Crystal, Symmetry, Case, Functional, Remark, Highest Γ-point phonon frequency [cm⁻¹], expt.
orthorhombic ordered Ge₀.₃₇₅Si₀.₆₂₅, Amm2, "(001)-plane biaxial strain: +4.5%, cell clamped out of plane", GFN1-xTB (tight binding), without LO-TO splitting, 347, -
orthorhombic Ag₅AuSn₂, Amm2, -, PET-OMat-S (machine-learned potential), without LO-TO splitting, 140, -
HfO2, P42/nmc, +3% shear strain between [100] and [001], PBE, without LO-TO splitting, 661, "unstrained HfO2 (monoclinic, P21/c): highest zone-centre phonon = 774 cm⁻¹ (highest Raman-active mode, Raman spectroscopy)"
dhcp Al, P63/mmc, at 3 GPa, LDA, without LO-TO splitting, 348, -
tetragonal ordered ZnS₀.₅Se₀.₅, P4̄m2, -0.8% equibiaxial strain in (001), PBEsol, without LO-TO splitting, 290, -
hexagonal RuAl (ruthenium monoaluminide), P6̄m2, in the unit cell of RuIr, PBEsol, without LO-TO splitting, 313, -
α-Sn, Fd-3m, -, PBE, without LO-TO splitting, 175, "Sn (alpha (diamond cubic), Fd-3m): highest zone-centre phonon = 196.7 cm⁻¹ (film, 300 K, Raman mapping)"
monoclinic YSc₆InN₈, C2/m, -, SevenNet-0 (machine-learned potential), without LO-TO splitting, 600, -
rhombohedral LaLuIn₂O₆, R32, -, MACE-MPA-0 (machine-learned potential), without LO-TO splitting, 611, -
alpha-titanium nitride bromide, -, uniaxial [001] strain of -1.5%, MACE-MPA-0+D3(BJ) (machine-learned potential), without LO-TO splitting, 584, -
cubic Rh₃Ge, Pm3̄m, -, LDA, without LO-TO splitting, 243, -
InBP2, P-4m2, -, PBEsol, without LO-TO splitting, 637, -
rhombohedral Fe₃CoNi, R3m, -, MACE-MPA-0 (machine-learned potential), without LO-TO splitting, 221, -
tetragonal AlAsO₄ (aluminum orthoarsenate), I4̄, -, PBE, without LO-TO splitting, 933, -
tetragonal Fe₆PtNi, P4/mmm, -, PET-OMat-S (machine-learned potential), doubtful: it relaxed to a cell whose proportions differ from the given one's by over 8%; without LO-TO splitting, 289, -
monoclinic ordered LiTa₀.₅Nb₀.₅O₃, C2, -, PBEsol, without LO-TO splitting, 761, -
orthorhombic YScAlN₃, Cmmm, -, PET-OMat-S (machine-learned potential), without LO-TO splitting, 742, -
Be2RuPt, P4/mmm, at 2 GPa, PBE, doubtful; without LO-TO splitting, 914, -
orthorhombic ordered W₀.₅Mo₀.₅, Cmmm, "(001)-plane biaxial strain: -4.5%, cell clamped out of plane", EAM (force field), without LO-TO splitting, 293, -
InAl2N3, Immm, -, PET-MAD-S 1.6 (machine-learned potential), without LO-TO splitting, 683, -
cubic potassium tetrahydridoborate, F4̄3m, uniaxial [110] strain of -2%, PBE, without LO-TO splitting, 2351, "unstrained KBH4 (Fm-3m): highest zone-centre phonon = 2312 cm⁻¹ (powder, 295 K, Raman)"
orthorhombic W₃TeO₁₂, Pmm2, -, SevenNet-l3i5 (machine-learned potential), without LO-TO splitting, 987, -
ZrSiTe, P4/nmm, -, PBE+D3(BJ), without LO-TO splitting, 338, -
LuGaPAs, Pmm2, -, PBEsol, without LO-TO splitting, 313, -
tetragonal ordered InP₀.₅As₀.₅, P4̄m2, -, PBE, without LO-TO splitting, 279, -
Pd2Cu2InGa, P-6m2, -, MACE-MPA-0 (machine-learned potential), without LO-TO splitting, 235, -
orthorhombic Hf₂TiWSi₈, C222, -, PET-OMAD-S (machine-learned potential), without LO-TO splitting, 409, -
rhombohedral ordered Ge₀.₇₅Si₀.₂₅, R3m, -0.75% equibiaxial strain in (0001), PET-OMat-S (machine-learned potential), without LO-TO splitting, 387, -
orthorhombic CaPbSn₂O₆, Amm2, -, MACE-MPA-0 (machine-learned potential), without LO-TO splitting, 665, -
tetragonal HfSiO₄ (hafnium(IV) silicate), I4₁/amd, -, PET-MAD-S 1.6 (machine-learned potential), without LO-TO splitting, 1000, highest zone-centre phonon = 1018 cm⁻¹ (Raman spectroscopy)
TaSiC2, P63mc, -, SevenNet-0 (machine-learned potential), doubtful: it relaxed to a cell whose proportions differ from the given one's by over 8%; without LO-TO splitting, 758, -
ZrS₂ (zirconium disulphide), -, "sheet, strained -1.5% along both in-plane axes", SevenNet-l3i5 (machine-learned potential), without LO-TO splitting, 364, -